[HSEsol] Sc2Sb2Se3Te3 in Pm, monoclinic, at 2 gigapascals: calculated smallest direct gap = 0.648 eV
[vdW-DF-C09] Sr6TeS4Se in C2/m, monoclinic, at 2 gigapascals: calculated smallest direct gap = 2.475 eV
[BLYP] Al2GaSc3N6 in Cm, monoclinic, under uniaxial strain of -0.8% in the [001] direction: calculated smallest direct gap = 2.930 eV
[GW (G₀W₀@r2SCAN)] Zn5CdSe2Te4 in P3m1, trigonal: calculated smallest direct gap = 1.405 eV
[LDA] Si2HCl5 in P21/c, monoclinic, at 0.5 gigapascals: calculated smallest direct gap = 4.534 eV
[HSE12] Bi4P2Se3 in P-3m1, on the lattice of Bi4As2Se3: calculated smallest direct gap = 0.962 eV
[SCAN] Zn4P6N12O in I-43m, cubic: calculated smallest direct gap = 3.465 eV
[HSE06+D3] W2Mo2S2Te5Se in Cm, +1.5% biaxial strain in the (001) plane: calculated smallest direct gap = 1.494 eV, energy relative to the unstrained cell = 5.907 meV/atom, mean in-plane stress, positive in tension = 2.754 GPa
[PBE0] SrAl2SnO6 in P-3m1: calculated smallest direct gap = 3.611 eV
[mTASK] C5H12Cl2N4OZn in P-1, at 6 GPa: calculated smallest direct gap = 5.710 eV
[HSE06+D3(BJ)] C18H14O2Se2 in P-1, triclinic, at 4 gigapascals: calculated smallest direct gap = 1.293 eV
[HSE06@PBE] lithium carbodiimide (Li2CN2) in I4/mmm, tetragonal, ε_biax = +1% in the (001) plane: calculated smallest direct gap = 4.801 eV
[revM06] chalcopyrite ZGP, -1.5% biaxial strain parallel to (110), zero out-of-plane strain: calculated smallest direct gap = 3.152 eV; vs experimental value: unstrained ZnGeP2 (chalcopyrite, I-42d): smallest direct gap = 2.37 eV (298 K)
[SOGGA11-X] PdS6Br2 in P-1, triclinic, under uniaxial strain of -1% in the [001] direction: calculated smallest direct gap = 4.029 eV
[PBEsol] La2RbCsO4 in P-6m2, hexagonal: calculated smallest direct gap = 3.073 eV
[evGW0@r2SCAN] carbon dioxide (CO2) in Pbcn, orthorhombic, at 3 gigapascals: calculated smallest direct gap = 10.97 eV
[HISS] germanium carbide (GeC) in P3m1, trigonal, at 2 gigapascals: calculated smallest direct gap = 4.935 eV
[HSE06+D3] ytterbium oxide chloride (YbOCl) in R-3m, rhombohedral, under uniaxial strain of -1% in the [11-20] direction (remark: 4f levels left out): calculated smallest direct gap = 6.504 eV, hole mass (harmonic mean over directions) = 2.020 m_e, energy relative to the unstrained cell = 0.743 meV/atom, uniaxial stress, positive in tension = -1.281 GPa
[SCAN0] PbSrGe2O6 in Fm-3m, cubic, under uniaxial strain of -1.5% in the [111] direction: calculated smallest direct gap = 3.103 eV
[HSE06+D3] C8H4N2S2 in P21/c, at 1.5 GPa: calculated smallest direct gap = 3.760 eV, hole mass (harmonic mean over directions) = 2.273 m_e
[HSE06] CdAu2GeS4 in Pmn21, orthorhombic, ε_biax = -1.6% in the (100) plane: calculated smallest direct gap = 2.275 eV
[HSE06@PBE] tetragonal magnesium difluoride, ε_biax = -2% in the (001) plane: calculated smallest direct gap = 9.595 eV; vs experimental value: unstrained MgF2 (P42/mnm): band gap = 12.2 eV
[HSE06] La2WO6 in Pmn21, -1.5% biaxial strain in the (001) plane: calculated smallest direct gap = 4.373 eV, hole mass (harmonic mean over directions) = 2.364 m_e
[RS-DDH] Rb2LiAuH6 in I4/mmm, -1% uniaxial strain along [100]: calculated smallest direct gap = 4.681 eV
[SCAN] Mg8SeTe7 in Pmm2, orthorhombic: calculated smallest direct gap = 2.775 eV
[HSE06] Ruddlesden-Popper distrontium stannate in I4/mmm, tetragonal, under uniaxial strain of -3% in the [110] direction: calculated smallest direct gap = 4.998 eV, energy relative to the unstrained cell = 6.980 meV/atom, uniaxial stress, positive in tension = -5.118 GPa; vs experimental value: unstrained Sr2SnO4 (Cmce): optical gap = 4.6 eV (roughly, at an unstated temperature, by optical absorption)
[rev-vdW-DF2] LiO2Cl in Cmcm, orthorhombic: calculated smallest direct gap = 3.002 eV
[r2SCAN] magnesia (MgO) in R3m, rhombohedral, keeping the ZnO lattice: calculated smallest direct gap = 4.336 eV; vs experimental value: unstrained MgO (rock salt, Fm-3m): band gap = 7.7 eV
[LDA] Kr in Fm-3m: calculated smallest direct gap = 6.804 eV; vs experimental value: Kr (solid, Fm-3m): band gap = 11.6 eV (single crystal)
[SCAN] BeNa2GeSb2 in P3m1, trigonal: calculated smallest direct gap = 0.887 eV
[PBEsol] CsSbN2 in Fd-3m, cubic, at 2 gigapascals: calculated smallest direct gap = 0.196 eV
[PBEsol] AlInSc3N5 in R3m, rhombohedral, ε_biax = -0.75% in the (10-10) plane: calculated smallest direct gap = 1.536 eV